* MnPSe3 (R-3): r²SCANh Mn spin moment 4.49 μ_B; vs experiment: ordered moment = 4.67 μB (for Mn, give or take 0.15, at 15 K, by neutron total scattering, on a powder)
* CuAl2-type Mn₂B: revPBE+D3 Mn spin moment 1.06 μ_B, B spin moment 0.00 μ_B
* Mn₂CaO₄ (Pbcm): DFT (PBEsol) Mn spin moment 2.96 μ_B; vs experiment: ordered moment = 3.6 μB (orthorhombic, for Mn, 4.2 K)
* NiMn (P4/mmm): BEEF-vdW Mn spin moment 3.31 μ_B, Ni spin moment 0.00 μ_B; vs experiment: NiMn (L1_0, P4/mmm): ordered moment = 3.8 μB (for Mn)
* crednerite (MnCuO₂): BLYP Mn spin moment 3.12 μ_B; vs experiment: ordered moment = 3.03 μB (for Mn, roughly, at 4 K, by neutron diffraction, on a powder)
* MnCu₆La₄S₁₀ (P1̄): RPBE Mn spin moment 4.24 μ_B
* hausmannite (Mn₃O₄): DFT (PBE) Mn spin moment 3.75 μ_B; vs experiment: ordered moment = 3.25 μB (hausmannite, for Mn, 4.7 K, octahedral B' site)
* half-Heusler SnPtMn (F4̄3m): DFT (PBE) Mn spin moment 3.74 μ_B; vs experiment: ordered moment = 3.52 μB (cubic half-Heusler, for Mn, 2 K, powder neutron diffraction)
* Pb2MnO4 (P-421c): BLYP Mn spin moment 2.38 μ_B
* alpha-MnS (Fm3̄m): DFT (PBEsol) Mn spin moment 3.01 μ_B; vs experiment: ordered moment = 5 μB (α, for Mn, 4.2 K)
* MnGeAs2 (I-42d): SCAN Mn spin moment 4.05 μ_B
* MnBaF₄ (Cmc2₁): r2SCAN meta-GGA Mn spin moment 4.18 μ_B; vs experiment: ordered moment = 4.8 μB (for Mn, neutron diffraction)
* MnPS₃ (C2/m): r²SCANh Mn spin moment 4.44 μ_B; vs experiment: ordered moment = 4.43 μB (for Mn, by neutron diffraction)
* Heusler MnRu₂Si: optB86b-vdW Mn spin moment 2.92 μ_B
* V₂MnO₄ (Fd3̄m): AM05 Mn spin moment 3.57 μ_B, V spin moment 1.26 μ_B; vs experiment: ordered moment = 4.2 μB (for Mn, roughly, at 5 K, by neutron diffraction, on a powder), ordered moment = 1.3 μB (for V, roughly, at 5 K, by neutron diffraction, on a powder)
* C14 Mn₂Sc (P6₃/mmc): revPBE+D3 Mn spin moment 1.41 μ_B